{"formula": "DySb", "sg": "Fm-3m", "case": "(100) surface", "xc": "RPBE", "O adsorption energy (RPBE) [eV]": -0.29, "RPBE adsorption energy of CO [eV]": -0.45, "ΔE_O* − ΔE_CO* from RPBE [eV]": 0.16}
{"formula": "A15 Nb3Al", "sg": "Pm-3n", "case": "(211) surface", "xc": "DFT-r2SCAN", "surface energy γ [J m-2]": 2.12}
{"formula": "NaSrTa2O6", "sg": "Cmmm", "xc": "r2SCAN+rVV10", "bulk elastic modulus [GPa]": 172}
{"formula": "orthorhombic perovskite calcium manganite", "xc": "DFT-r2SCAN", "remark": "without LO-TO splitting", "top zone-centre optical mode [cm^-1]": 778}
{"formula": "Cd3BeS4", "sg": "Pmn21", "xc": "r2SCAN+rVV10", "shear modulus of elasticity [GPa]": 23, "modulus of elasticity in tension [GPa]": 63}
{"formula": "Ruddlesden-Popper K3Zn2F7", "xc": "r2SCAN+rVV10", "bulk elastic modulus [GPa]": 67}
{"formula": "BiSb3Te6", "sg": "R3m", "xc": "HSE06+D3", "calculated E_g (direct) [eV]": 0.27, "calculated band gap with SOC [eV]": 0.07, "D_calc [g/cc]": 7.22, "energy above the lowest-energy combination of other phases [meV per atom]": 1, "experiment": "BiSb3Te6 (alloy, R-3m): band gap 0.17 eV (FTIR absorption edge)"}
{"formula": "ferroelectric orthorhombic hafnia", "xc": "DFT-r2SCAN", "self-trapped hole (STH) level above E_v [eV]": 1.63, "self-trapped hole (STH) binding energy [eV]": 0.57, "depth of the self-trapped hole level on O [eV]": 1.63}
{"formula": "BiGa32Al15O72", "sg": "P3", "xc": "DFT-HSE06", "calculated E_gap [eV]": 3.51}
{"formula": "Ti3NbO8", "sg": "P2/m", "xc": "DFT-r2SCAN", "formation enthalpy [eV atom⁻¹]": -3.18}
{"formula": "AgSbTe", "sg": "C2/m", "xc": "DFT-HSE06", "calculated E_gap [eV]": 0.00}
{"formula": "Cu3AsTe4(111) surface", "sg": "P-43m", "xc": "the study of adsorption in BEEF-vdW (on RPBE's structures)", "σ_BEEF-vdW(ΔE_ads(H)) [eV]": 0.07, "BEEF-vdW ensemble spread in ΔE_ads(CO) [eV]": 0.13, "BEEF-vdW error estimate for the adsorption energy of H relative to that of CO [eV]": 0.14}
{"formula": "SrAu3Si2", "sg": "Cmcm", "case": "elements: metals", "xc": "r2SCAN+rVV10", "ΔE for the lowest-energy site swap of two unlike atoms [eV]": 0.60}
{"formula": "NiGaSn", "sg": "F-43m", "case": "(110) surface, no spin", "xc": "r2SCAN+rVV10", "surface energy γ [J m-2]": 1.29}
{"formula": "Ca5Ga2N4", "sg": "Cmce", "xc": "DFT-PBEsol", "remark": "the magnetic order is undecided", "largest site-resolved magnetic moment [Bohr magnetons]": 0.04, "magnetisation μ_0M [T]": 0.04, "absolute spin polarisation at the Fermi level [%]": 65}
{"formula": "MgZn4Te5", "sg": "P3m1", "case": "interstitial Li atom", "xc": "r2SCAN+rVV10", "remark": "may include the filling of a band", "E_bind (single Li interstitial) [eV]": -0.51, "single-Li insertion potential [V]": -0.51}